| Formula | Space group | System | measured | Functional | Remark | Result |
|---|---|---|---|---|---|---|
| FeC6Ge2N6 | P-3 | in the FeC6Sn2N6 lattice | - | rev-vdW-DF2 | - | theoretical Eg^dir 3.778 eV |
| Ag2RaSiS4 | I222 | [010], [001] shear strain component = +3.6% | - | CAM-B3LYP | - | theoretical Eg^dir 5.501 eV |
| SrLi2Na2P2 | R-3m | - | - | LC-ωPBE | - | theoretical Eg^dir 6.471 eV |
| Ga2TeSe | P63mc | biaxial ε∥ = -1.6%, (0001) plane | GaTe0.5Se0.5 (alloy, monoclinic, C2/m): band gap = 1.8 eV (nanostructure, photoluminescence) | r²SCAN+D3(BJ) | - | theoretical Eg^dir 1.218 eV |
| zincblende SiSn | - | biaxial ε∥ = +1.5%, (111) plane | - | GW (G0W0@r²SCAN) | - | theoretical Eg^dir 1.047 eV |
| SnCdCu2Te4 | I-42m | +3% uniaxial deformation along [100], cell otherwise fixed | - | r²SCAN0 | - | theoretical Eg^dir 1.306 eV |
| MgPbSeTe | Pmn21 | - | - | HSE06 hybrid DFT | - | theoretical Eg^dir 2.011 eV; directionally averaged hole effective mass (harmonic mean) 0.394 m_e |
| Zn3MgSeTe3 | Amm2 | - | - | r²SCAN+D4 | - | theoretical Eg^dir 1.146 eV |
| CO2 phase III | - | uniaxially strained by +1.2% along [100] | - | DD-r²SCANH | - | theoretical Eg^dir 12.35 eV |
| C10H14MgN4O8 | P-1 | 1 GPa | - | Hartree-Fock | - | theoretical Eg^dir 11.82 eV |
| FeN3O3Br | P63mc | - | - | DD-r²SCANH | - | theoretical Eg^dir 4.077 eV |
| cubic ZrBaO3 | Pm-3m | biaxial ε∥ = -2%, (110) plane | unstrained ZrBaO3 (cubic perovskite, Pm-3m): smallest direct gap = 5.3 eV (Γ-Γ) | DFT (PBEsol) | - | theoretical Eg^dir 3.224 eV |
| SiGe | P3m1 | - | - | r2SCAN meta-GGA | - | theoretical Eg^dir 1.029 eV |
| C2H7ClN4O5 | P21/c | 6 GPa | - | DD-RSH-CAM | - | theoretical Eg^dir 8.890 eV |
| Cu2GeSe3 | Cmc21 | biaxial ε∥ = -1%, (010) plane | unstrained Cu2GeSe3 (Imm2): band gap = 0.78 eV (direct) | DFT (PBEsol) | doubtful: the gap is so narrow that the bands may be crossed or inverted | theoretical Eg^dir 0.105 eV |
| AgF2H | R-3m | biaxial ε∥ = +2%, (0001) plane | - | HSE06 hybrid DFT | - | theoretical Eg^dir 3.488 eV |
| C14H14N4O6 | P-1 | at 2 GPa | - | DD-RSH-CAM | - | theoretical Eg^dir 5.769 eV |
| Al2TeSe2 | P1 | in the Ga2TeSe2 lattice | - | HSE06 hybrid DFT | - | theoretical Eg^dir 3.012 eV |
| Ga5InBP7 | R3m | in the InGa5BAs7 lattice | - | GW (G0W0@HSE06) | - | theoretical Eg^dir 0.878 eV |
| Bi2Ca5O2 | P4/mmm | (001) in-plane biaxial strain of +3.6%, no out-of-plane cell relaxation | - | GW (G0W0@HSE06) | - | theoretical Eg^dir 2.268 eV; median photon energy hν for optical transitions 5.063 eV |
| orthorhombic GeSe | - | uniaxially strained by +0.75% along [010] | unstrained GeSe (Pnma): smallest direct gap = 1.15 eV (single crystal, room-temperature absorption) | QSGW | - | theoretical Eg^dir 1.502 eV |
| MgO | R3m | - | MgO (magnesia, Fm-3m): band gap = 7.8 eV | HSE06 hybrid DFT | - | theoretical Eg^dir 5.249 eV |
| Rb3SF | Pm-3m | - | - | evGW@r²SCAN | - | theoretical Eg^dir 4.839 eV; median photon energy hν for optical transitions 9.541 eV |
| Na2SiSe3 | Cmc21 | (001) in-plane biaxial strain of +1%, no out-of-plane cell relaxation | - | M08-HX | - | theoretical Eg^dir 5.237 eV |
| Zn2BeMgTe4 | P3m1 | - | - | HSE06 hybrid DFT | - | theoretical Eg^dir 2.591 eV; directionally averaged hole effective mass (harmonic mean) 0.356 m_e |
| C9H8BrNO2 | P-1 | 6 GPa | - | r²SCAN+D4 | - | theoretical Eg^dir 1.576 eV |
| ZnHg2MgTe4 | Pmm2 | uniaxially strained by -2% along [001] | - | r2SCAN meta-GGA | - | theoretical Eg^dir 0.766 eV |
| CaSrNI | P-6m2 | - | - | HSE06 hybrid DFT | - | theoretical Eg^dir 3.196 eV; isotropic shear modulus μ (Hill approximation) 29.59 GPa; VRH-averaged elastic modulus E 73.97 GPa; energy difference ΔE with respect to the R-3m phase -1.32 meV atom⁻¹; Poisson's ratio (Voigt–Reuss–Hill average) 0.250; longitudinal sound speed in the polycrystalline material 4.447 km s⁻¹ |
| Si | - | - | smallest direct gap = 3.4 eV (diamond, approximate) | HSE06 hybrid DFT | - | theoretical Eg^dir 3.369 eV; median photon energy hν for optical transitions 4.746 eV; energy difference ΔE with respect to the P43212 phase -187.4 meV atom⁻¹ |
| weberite-type NbLa3O7 | Pnma | - | - | HSE06 hybrid DFT | - | theoretical Eg^dir 4.484 eV; directionally averaged hole effective mass (harmonic mean) 2.396 m_e |
| Al4Ga2P5As | Cm | (001) in-plane biaxial strain of +3%, no out-of-plane cell relaxation | - | HSE06@PBE | - | theoretical Eg^dir 2.463 eV |
| TiFe2Sn | P4/mmm | on the lattice of TiFe2Al | - | HSE06 hybrid DFT | - | theoretical Eg^dir 0.499 eV; max. atomic spin moment ms 0.000 μ_B |